Simulation summary

Formula	Symmetry	Functional	Volume [Å³ per atom]	measured
Fe$_3$CoN$_4$ (iron cobalt nitride)	No. 215	DFT (LDA)	9	-
Ruddlesden–Popper Sr$_3$Ti$_2$O$_7$	No. 139	rigid-ion Morse (force field)	13	volume = 12.92 Å³/atom (diffraction)
intermetallic MgAu$_8$Al$_2$	No. 12	PET-OMAD-S (machine-learned potential)	17	-
K6AsBi	P-6m2	PET-OMat-S (machine-learned potential)	43	-
CaO2	Immm	PET-OMat-S (machine-learned potential)	13	-
Sc$_8$Ir$_2$Cu$_3$AuIn$_2$	No. 6	DFT (r2SCAN)	19	-
KLiS	P63/mmc	PET-OMat-S (machine-learned potential)	23	-
RbLi2InCl6	R-3	hybrid DFT (HSE06)	28	-